Formula, Symmetry, System, experiment, Theory, Remark, Mean atomic volume [Å^3/atom]
monoclinic Ge2TeS3, C2, -, -, PET-OMat-S+D3(BJ) (machine-learned potential), -, 25.7
KInBiH, P3m1, -, -, DFT (PBEsol), -, 28.2
La4PtZn2Pd, Pmm2, -, -, HSE06 hybrid DFT, -, 27.0
tetragonal Mn2CoAl3, P4/mmm, -, -, PET-OMat-S (machine-learned potential), -, 12.7
tetragonal La2HfRh4Pb3, P-4m2, -, -, DFT (PBEsol), -, 22.1
tetragonal Cu2NiSn, P4/mmm, uniaxial strain ∥ [110]: -3%, unstrained Cu2NiSn (Fm-3m): volume 13.26 Å³/atom (diffraction), CHGNet 0.3.0 (machine-learned potential), -, 13.7
tetragonal NiAl4, I4/m, "(001) biaxial strain, ε = -2.4%", -, EAM (force field), -, 14.0
tetragonal Ba3ZrSn2O9, P4/mmm, P = 3 GPa, -, r2SCAN meta-GGA, -, 14.1
tetragonal TiS2, P42/nmc, -, TiS2 (C2/m): volume 39.12 Å³/atom (diffraction), MACE-MPA-0+D3(BJ) (machine-learned potential), -, 24.3
trigonal BaMgCu2P2, P-3m1, "(10-10) biaxial strain, ε = +3%", -, r2SCAN meta-GGA, -, 19.4
tetragonal Li2MnGeSe4, I-42m, -, -, PET-OMat-S (machine-learned potential), -, 24.2
Sc3Ti5N8, R-3m, -, -, PET-OMat-S (machine-learned potential), -, 10.2
rhombohedral Ca4Ir4Si3Ge, R3, -, -, DFT (PBEsol), -, 21.1
monoclinic NiCu, C2, -, -, SevenNet-0 (machine-learned potential), -, 11.3
hexagonal AlB2, P6/mmm, uniaxial strain ∥ [1-100]: +2%, -, DFT-LDA, -, 8.4
triclinic C16H12O2S9, P-1, -, "volume 12.78 Å³/atom (150 K, diffraction)", rVV10, -, 12.5
trigonal Zr2CuAsP, P3m1, P = 10 GPa, -, r2SCAN meta-GGA, -, 16.2
triclinic CsPbInBr5Cl, P1, P = 3 GPa, -, DFT (PBEsol), doubtful, 28.7
orthorhombic Ga4GeO4, Cmc21, -, -, r2SCAN meta-GGA, -, 16.9
monoclinic Nb2Mo3Se10, Cm, "(001) biaxial strain, ε = -1.2%", -, r2SCAN+D3(BJ), -, 20.5
monoclinic Ba3Bi2P4, C2/c, -, -, DFT (PBEsol), -, 31.3
tetragonal RhNi3Al4, P4/mmm, -, -, PET-OMat-S (machine-learned potential), -, 12.5
monoclinic K2TaNbO6, Cm, -, -, DFT (PBEsol), -, 12.7
triclinic UN2O4Br4, P-1, -, -, PET-OMat-S+D3(BJ) (machine-learned potential), -, 22.9
orthorhombic Nb2FeCoNi2GaAl, Pmm2, -, -, r2SCAN meta-GGA, -, 13.2
tetragonal WGe2, I4/mmm, "(110) biaxial strain, ε = +2.4%", -, optB88-vdW, -, 16.6
tetragonal MgY2, I4/mmm, "(100) biaxial strain, ε = +2.25%", -, PET-OMat-S (machine-learned potential), -, 29.8
orthorhombic In2Ga2Se3S, Fmm2, -, -, r2SCAN meta-GGA, -, 25.5
tetragonal Ta4FeP, P4/mcc, "(001) biaxial strain, ε = +2.4%", -, SevenNet-l3i5 (machine-learned potential), -, 16.0
tetragonal CHN, I4mm, -, -, DFT-LDA, -, 11.0
rhombohedral CO2, R-3c, P = 1 GPa, "CO2 (Pa-3) at ambient pressure: volume 14.82 Å³/atom (150 K, diffraction)", DFT-LDA, -, 11.5
trigonal Cd3Zn3Se5Te, P3m1, "(0001) biaxial strain, ε = +0.8%", -, DFT (PBEsol), -, 26.4